First-principles data

Compound  Symmetry  System  expt.  Functional  Remark  Mean electron effective mass [electron masses]
rock-salt RbI  Fm-3m  -  electron mass 0.365 mₑ (the bare band mass, the polaron's being 0.72)  GGA-PBEsol  -  0.33
monoclinic HfZr2O6  C2, #5  -3% [001] uniaxial strain, lateral dimensions fixed  -  GGA-PBE  -  0.63
orthorhombic ordered Ge0.25Si0.75O2  Pmmm, #47  biaxial ε∥ = +1.6%, (001) plane  -  GLLB-SC  -  0.44
tetragonal ordered Sn0.5Si0.5C  P-4m2, #115  -1.6% strain applied along the [100] axis  -  GGA-PBE  -  0.31
cubic Ba4HfZr3O12  Im-3m, #229  biaxial ε∥ = -2%, (001) plane  -  LDA  -  0.45
tetragonal BaMg2PAs  P4mm, #99  -  -  WC  -  0.36
orthorhombic MgZn2Te3  Imm2, #44  biaxial ε∥ = +3%, (001) plane  -  r²SCAN  -  0.14
tetragonal InSc2AlN4  P-4m2, #115  -  -  GGA-PBEsol  -  0.31
monoclinic SnZnSi2O6  C2/c, #15  biaxial ε∥ = +2.25%, (100) plane  -  GGA-PBEsol  -  1.01
rhombohedral GeSi2N4  R3m, #160  pressurized to 8 GPa  -  GFN1-xTB (tight binding)  -  0.64
orthorhombic Na4Au2SbAs  Amm2, #38  -  -  GGA-PBEsol  doubtful  0.13
alpha-iron(III) fluoride  -  -  -  RPBE  not the ground state; doubtful  2.28